When BiTaO4 (Pnna) is measured, the volume is 13.72 Å³/atom (diffraction).
Task: estimate the PBEsol result for BiTaO4 (Pnc2).
Answer: volume 13.6 Å³ per atom

Q: What does r2SCAN give for KNaAl₂Si₂ (P4mm)?
A: The volume is 23.3 Å³ per atom.